Computed values

Calculations on hexagonal TiNiCuAl (P-6m2) (fixed ZrNiCuAl cell) with PBEsol yield a phonon-limited basal-plane resistivity at 300 K of 57.66 uOhm cm, a c-axis electron-phonon resistivity at 300 K of 213.2 uOhm cm, a λ_e-ph of 0.584 and an average distance an electron travels between collisions at 300 K of 2.975 nm. Calculations on tetragonal Mg2TaIn (P4/mmm) with r²SCAN yield a phonon-limited basal-plane resistivity at 300 K of 11.66 uOhm cm, a c-axis electron-phonon resistivity at 300 K of 11.81 uOhm cm, a λ_e-ph of 0.139 and an average distance an electron travels between collisions at 300 K of 18.31 nm. Calculations on trigonal Nb3Ti2Mo4 (P-3m1) with r²SCAN yield a phonon-limited basal-plane resistivity at 300 K of 30.47 uOhm cm, a c-axis electron-phonon resistivity at 300 K of 32.22 uOhm cm, a λ_e-ph of 0.673 and an average distance an electron travels between collisions at 300 K of 3.233 nm. Calculations on tetragonal BaScPt2Zn (I-4m2) with r²SCAN yield a phonon-limited basal-plane resistivity at 300 K of 36.44 uOhm cm, a c-axis electron-phonon resistivity at 300 K of 27.29 uOhm cm, a λ_e-ph of 0.338 and an average distance an electron travels between collisions at 300 K of 6.351 nm. With r²SCAN, we obtain for trigonal TaNb2TiN4 (P3m1) (fixed TaNb2VN4 cell) a phonon-limited basal-plane resistivity at 300 K of 33.67 uOhm cm, a c-axis electron-phonon resistivity at 300 K of 249.4 uOhm cm, a λ_e-ph of 0.383 and an average distance an electron travels between collisions at 300 K of 8.743 nm. With r²SCAN, we obtain for Zr2GaC MAX phase (remark: doubtful) a phonon-limited basal-plane resistivity at 300 K of 21.34 uOhm cm, a c-axis electron-phonon resistivity at 300 K of 117.1 uOhm cm, a λ_e-ph of 0.403 and an average distance an electron travels between collisions at 300 K of 7.095 nm. With r²SCAN, we obtain for hexagonal Ti4AlC2Se (P-6m2) a phonon-limited basal-plane resistivity at 300 K of 13.98 uOhm cm, a c-axis electron-phonon resistivity at 300 K of 34.81 uOhm cm, a λ_e-ph of 0.127 and an average distance an electron travels between collisions at 300 K of 16.29 nm. With r²SCAN, we obtain for trigonal TiNb4CN4 (P3m1) a phonon-limited basal-plane resistivity at 300 K of 40.51 uOhm cm, a c-axis electron-phonon resistivity at 300 K of 748.5 uOhm cm, a λ_e-ph of 0.843 and an average distance an electron travels between collisions at 300 K of 3.929 nm. Calculations on tetragonal BaSr2Y (P4/mmm) with PBEsol (remark: doubtful) yield a phonon-limited basal-plane resistivity at 300 K of 89.16 uOhm cm, a c-axis electron-phonon resistivity at 300 K of 161.0 uOhm cm, a λ_e-ph of 0.370 and an average distance an electron travels between collisions at 300 K of 4.594 nm. With r²SCAN, we obtain for W2NbSb (P42/mmc) a phonon-limited basal-plane resistivity at 300 K of 20.49 uOhm cm, a c-axis electron-phonon resistivity at 300 K of 21.66 uOhm cm, a λ_e-ph of 0.544 and an average distance an electron travels between collisions at 300 K of 5.278 nm. With r²SCAN, we obtain for tetragonal Pd2AuAl3 (P4/mmm) a phonon-limited basal-plane resistivity at 300 K of 8.633 uOhm cm, a c-axis electron-phonon resistivity at 300 K of 10.00 uOhm cm, a λ_e-ph of 0.447 and an average distance an electron travels between collisions at 300 K of 13.08 nm. With r²SCAN, we obtain for tetragonal Y3PdAg2 (P4/mmm) a phonon-limited basal-plane resistivity at 300 K of 19.61 uOhm cm, a c-axis electron-phonon resistivity at 300 K of 22.50 uOhm cm, a λ_e-ph of 0.436 and an average distance an electron travels between collisions at 300 K of 5.768 nm. Calculations on tetragonal Ti4WZn3 (P4/mmm) with r²SCAN yield a phonon-limited basal-plane resistivity at 300 K of 29.96 uOhm cm, a c-axis electron-phonon resistivity at 300 K of 82.89 uOhm cm, a λ_e-ph of 0.298 and an average distance an electron travels between collisions at 300 K of 5.087 nm. With r²SCAN, we obtain for tetragonal BaAu2GaGe (I-4m2) a phonon-limited basal-plane resistivity at 300 K of 20.75 uOhm cm, a c-axis electron-phonon resistivity at 300 K of 69.51 uOhm cm, a λ_e-ph of 0.607 and an average distance an electron travels between collisions at 300 K of 6.113 nm. Calculations on hexagonal La2AgCuSi2 (P-6m2) with r²SCAN (remark: doubtful) yield a phonon-limited basal-plane resistivity at 300 K of 45.07 uOhm cm, a c-axis electron-phonon resistivity at 300 K of 429.8 uOhm cm, a λ_e-ph of 0.260 and an average distance an electron travels between collisions at 300 K of 8.974 nm. Calculations on hexagonal BaZnSn (P63/mmc) with PBEsol (remark: doubtful) yield a phonon-limited basal-plane resistivity at 300 K of 50.96 uOhm cm, a c-axis electron-phonon resistivity at 300 K of 188.7 uOhm cm, a λ_e-ph of 0.173 and an average distance an electron travels between collisions at 300 K of 10.46 nm. With r²SCAN, we obtain for trigonal Sc3Sb2Te (P-3m1) a phonon-limited basal-plane resistivity at 300 K of 21.83 uOhm cm, a c-axis electron-phonon resistivity at 300 K of 28.98 uOhm cm, a λ_e-ph of 0.202 and an average distance an electron travels between collisions at 300 K of 10.56 nm. When unstrained HfN (Fm-3m) is measured, the resistivity is 33 μΩ cm (295 K, handbook value). When unstrained HfN (NaCl type, Fm-3m) is measured, the resistivity is 32 μΩ cm. With r²SCAN, we obtain for δ-hafnium mononitride (biaxial ε_∥ = +2%, (111) plane) a phonon-limited basal-plane resistivity at 300 K of 17.62 uOhm cm, a c-axis electron-phonon resistivity at 300 K of 17.73 uOhm cm, a λ_e-ph of 1.015 and an average distance an electron travels between collisions at 300 K of 3.980 nm. Experiment gives VB2 (P6/mmm) a resistivity of 13 μΩ cm (295 K, handbook value). Calculations on AlB2-type vanadium diboride (P6/mmm) with PBEsol yield a phonon-limited basal-plane resistivity at 300 K of 8.200 uOhm cm, a c-axis electron-phonon resistivity at 300 K of 6.155 uOhm cm, a λ_e-ph of 0.298 and an average distance an electron travels between collisions at 300 K of 10.11 nm. With r²SCAN, we obtain for tetragonal ScNb2Al4 (I4/mmm) (fixed ScW2Al4 cell) a phonon-limited basal-plane resistivity at 300 K of 21.00 uOhm cm, a c-axis electron-phonon resistivity at 300 K of 15.89 uOhm cm, a λ_e-ph of 0.260 and an average distance an electron travels between collisions at 300 K of 10.50 nm. With r²SCAN, we obtain for trigonal Ir2CoAl3 (P-3m1) a phonon-limited basal-plane resistivity at 300 K of 4.112 uOhm cm, a c-axis electron-phonon resistivity at 300 K of 4.081 uOhm cm, a λ_e-ph of 0.083 and an average distance an electron travels between collisions at 300 K of 85.15 nm. Calculations on Ti3V3Al2C4 (P-3m1) with r²SCAN yield a phonon-limited basal-plane resistivity at 300 K of 17.71 uOhm cm, a c-axis electron-phonon resistivity at 300 K of 127.3 uOhm cm, a λ_e-ph of 0.200 and an average distance an electron travels between collisions at 300 K of 10.14 nm. With r²SCAN, we obtain for PdCu3 (P63/mmc) a phonon-limited basal-plane resistivity at 300 K of 3.048 uOhm cm, a c-axis electron-phonon resistivity at 300 K of 2.859 uOhm cm, a λ_e-ph of 0.124 and an average distance an electron travels between collisions at 300 K of 30.97 nm. Calculations on rhombohedral BaPd2Ge (R-3m) with r²SCAN yield a phonon-limited basal-plane resistivity at 300 K of 13.32 uOhm cm, a c-axis electron-phonon resistivity at 300 K of 253.8 uOhm cm, a λ_e-ph of 0.533 and an average distance an electron travels between collisions at 300 K of 6.115 nm. Calculations on TiRuPdGa (I-4m2) (on the lattice of ZrRuPdGa) with r²SCAN yield a phonon-limited basal-plane resistivity at 300 K of 192.2 uOhm cm, a c-axis electron-phonon resistivity at 300 K of 11.89 uOhm cm, a λ_e-ph of 0.374 and an average distance an electron travels between collisions at 300 K of 5.801 nm. Calculations on trigonal PdCuSb2 (P-3m1) (fixed PdAuSb2 cell) with PBEsol yield a phonon-limited basal-plane resistivity at 300 K of 15.64 uOhm cm, a c-axis electron-phonon resistivity at 300 K of 25.39 uOhm cm, a λ_e-ph of 0.543 and an average distance an electron travels between collisions at 300 K of 6.978 nm. Calculations on rhombohedral Ti3Zr3Au2 (R32) (fixed Ti3Nb3Au2 cell) with r²SCAN yield a phonon-limited basal-plane resistivity at 300 K of 36.35 uOhm cm, a c-axis electron-phonon resistivity at 300 K of 36.20 uOhm cm, a λ_e-ph of 0.426 and an average distance an electron travels between collisions at 300 K of 4.362 nm. With r²SCAN, we obtain for tetragonal Ni2In2SnSb (P-4m2) a phonon-limited basal-plane resistivity at 300 K of 14.18 uOhm cm, a c-axis electron-phonon resistivity at 300 K of 21.64 uOhm cm, a λ_e-ph of 0.363 and an average distance an electron travels between collisions at 300 K of 10.42 nm. With r²SCAN, we obtain for trigonal NbW3MoC5 (P3m1) a phonon-limited basal-plane resistivity at 300 K of 20.15 uOhm cm, a c-axis electron-phonon resistivity at 300 K of 68.40 uOhm cm, a λ_e-ph of 0.322 and an average distance an electron travels between collisions at 300 K of 9.021 nm. Calculations on tetragonal WPd3Cu2 (P4/mmm) with r²SCAN yield a phonon-limited basal-plane resistivity at 300 K of 14.56 uOhm cm, a c-axis electron-phonon resistivity at 300 K of 15.41 uOhm cm, a λ_e-ph of 0.376 and an average distance an electron travels between collisions at 300 K of 8.395 nm. With PBEsol, we obtain for HfCuGe (P4/nmm) a phonon-limited basal-plane resistivity at 300 K of 11.56 uOhm cm, a c-axis electron-phonon resistivity at 300 K of 13.12 uOhm cm, a λ_e-ph of 0.234 and an average distance an electron travels between collisions at 300 K of 12.25 nm. Calculations on Ta2CuAl5 (P4/mmm) (on the lattice of Mo2CuAl5) with PBEsol yield a phonon-limited basal-plane resistivity at 300 K of 72.01 uOhm cm, a c-axis electron-phonon resistivity at 300 K of 41.69 uOhm cm, a λ_e-ph of 0.457 and an average distance an electron travels between collisions at 300 K of 3.206 nm.